* BaPd2Ge3 (Cmcm, #63): r2SCAN cell volume per atom 22 Å³/atom
* La6Ag5In (Cmmm, #65): r2SCAN cell volume per atom 28 Å³/atom
* Sc(HCO2)3 (R-3c, #167): r2SCAN+rVV10 cell volume per atom 11 Å³/atom [experimental value: volume = 11.48 Å³/atom (293 K, diffraction)]
* Cs4CdF6 (R-3c, #167): r2SCAN cell volume per atom 23 Å³/atom
* Y2ScAg6 (C2/m, #12): r2SCAN cell volume per atom 21 Å³/atom
* K3Bi2(AsO4)3 (C2/c, #15): r2SCAN cell volume per atom 15 Å³/atom [experimental value: volume = 15.38 Å³/atom (293 K, diffraction)]
* Cs2CaEuBi2 (P-4m2, #115): r2SCAN+rVV10 cell volume per atom 46 Å³/atom
* PbO2 (I4/m, #87): r2SCAN cell volume per atom 18 Å³/atom [experimental value: PbO2 (P42/mnm): volume = 13.88 Å³/atom (diffraction)]